Calculated properties

| Crystal | Space group | System | Method | Remark | Result | measured |
|---|---|---|---|---|---|---|
| tetragonal Zn5SeTe4 | I-4m2 | - | Stillinger-Weber (force field) | - | G_H 23.71 GPa; Young's modulus (Voigt–Reuss–Hill average) 62.77 GPa; second-order elastic constant C11 93.00 GPa; second-order elastic constant C12 39.14 GPa; second-order elastic constant C13 46.70 GPa; second-order elastic constant C33 83.16 GPa | - |
| CaYZn2Ga2 | P-3m1 | +1% biaxial strain in the (0001) plane | DFT-PBEsol | - | volume per atom 20 Å3/atom | - |
| FeCl2F6 | R-3 | at 3 GPa | r2SCAN+D3(BJ) | - | magnetization M 0.2 μB/atom | - |
| orthorhombic Ta3V3N10 | Amm2 | - | hybrid DFT (HSE06) | - | computed E_g^dir 1.365 eV | - |
| TiFe2In | P4/mmm | - | hybrid DFT (HSE06) | doubtful | computed energy band gap 0.0 eV | - |
| monoclinic TiPtO4 | P2/m | - | SCAN+rVV10 | - | computed E_g^dir 0.284 eV | - |
| orthorhombic Au7Cu | Fmmm | - | DFT (r2SCAN) | - | D(E) averaged from about 0.2 eV below to about 0.2 eV above E_F 0.266 states/eV per atom | - |
| YPt2Sn2 | I4/mmm | - | DFT (r2SCAN) | - | volume per atom 22 Å3/atom | - |
| orthorhombic Ti3Co5 | Cmmm | - | DFT-PBEsol | - | magnetization M 0.1 μB/atom | - |
| cubic La2Pt2O7 | Fd-3m | - | DFT (r2SCAN) | - | heat of formation -2.1 eV per atom | - |
| Na2NiCrF7 | Imma | - | PBE0 | - | maximum site-projected spin moment 2.901 μB | - |
| Y3IrAl3SnGe | P-6 | -0.75% uniaxial strain along [11-20] | DFT (r2SCAN) | - | D(E) averaged from about 0.2 eV below to about 0.2 eV above E_F 0.246 states/eV per atom; E(ε) − E(0) 0.472 meV/atom; σ (uniaxial, tension positive) -0.973 GPa | - |
| tetragonal Mg4SiGe3N8 | P-4 | - | hybrid DFT (HSE06) | - | volumetric mass density 4.159 g/cm3; average nearest-neighbor distance 1.882 Å; lattice constant a 4.652 Å; lattice constant c 8.399 Å; ⟨d_NN⟩ (Mg site, 4-fold coordination) 2.085 Å | - |
| InGa2Al3N6 | P3m1 | - | PET-OMat-S (machine-learned potential) | - | heat of formation -0.8 eV per atom | - |
| orthorhombic GaAl3P2Sb2 | Amm2 | [001] axis strained uniaxially by -2% | r2SCAN+D3(BJ) | - | hole effective mass (harmonic mean over directions) 0.243 m₀; E(ε) − E(0) 2.293 meV/atom; σ (uniaxial, tension positive) -1.481 GPa | - |
| SnGe12Si | R3m | at 6 GPa | hybrid DFT (HSE06) | - | computed energy band gap 0.4 eV | - |
| orthorhombic HRhS2 | Pmn21 | (010) biaxial strain, ε = +0.8% | HSE06+D3 | - | computed energy band gap 1.4 eV | - |
| hexagonal InTa3Bi5 | P6/mmm | (10-10) biaxial strain, ε = -3% | DFT (r2SCAN) | - | lattice constant c 8.725 Å; volumetric mass density 11.19 g/cm3; average nearest-neighbor distance 3.007 Å; min. Bi–1NN distance 2.823 Å; maximum distance from Bi to its first-shell neighbors 3.359 Å; out-of-plane strain ε_⊥ for the (10-10) orientation 1.787 % | - |
| NaHSe | C2/m | - | DFT (LDA) | doubtful: it relaxed to a cell whose proportions differ from the given one's by over 8% | average electron effective mass 0.29 m₀ | - |
| hexagonal Sc2O3 | P63/mmc | - | DFT (r2SCAN) | - | volume per atom 12 Å3/atom | Sc2O3 (Ia-3): volume = 11.80 Å³/atom (diffraction) |
| orthorhombic Sn3HfO8 | C222 | - | SG4 | doubtful | hole effective mass (harmonic mean over directions) 3.099 m₀ | - |
| tetragonal CaLaCo4As4 | P4/mmm | - | hybrid DFT (HSE06) | - | second-order elastic constant C13 59.67 GPa; second-order elastic constant C33 154.0 GPa; second-order elastic constant C44 66.04 GPa; maximum site-projected spin moment 1.226 μB; ν_H 0.223; polycrystalline longitudinal sound velocity 5.141 km/s | - |
| tetragonal Co3Mo2Al | P4/mmm | - | hybrid DFT (HSE06) | - | second-order elastic constant C33 426.8 GPa; second-order elastic constant C44 183.9 GPa; ν_H 0.245; polycrystalline longitudinal sound velocity 7.218 km/s; transverse acoustic velocity v_T in polycrystalline form 4.194 km/s; Debye temperature derived from elastic moduli 605.5 K | - |
| monoclinic HgSnSTe | P21/m | - | DFT-PBEsol | - | volumetric mass density 7.645 g/cm3; average nearest-neighbor distance 2.767 Å; lattice constant a 6.871 Å; lattice parameter b 4.134 Å; lattice constant c 7.893 Å; β (conventional cell) 111.9 ° | - |